Fe3O2(BO3) (Pbam): theory against experiment

Density. Calculations give 4.76 g/cm³ with r2SCAN+U. Measurements give 4.7 g/cm³ (paigeite).

Volume. Calculations give 10.02 Å³/atom with r2SCAN+U. Measurements give 9.94 Å³/atom (diffraction) and 10.14 Å³/atom (diffraction).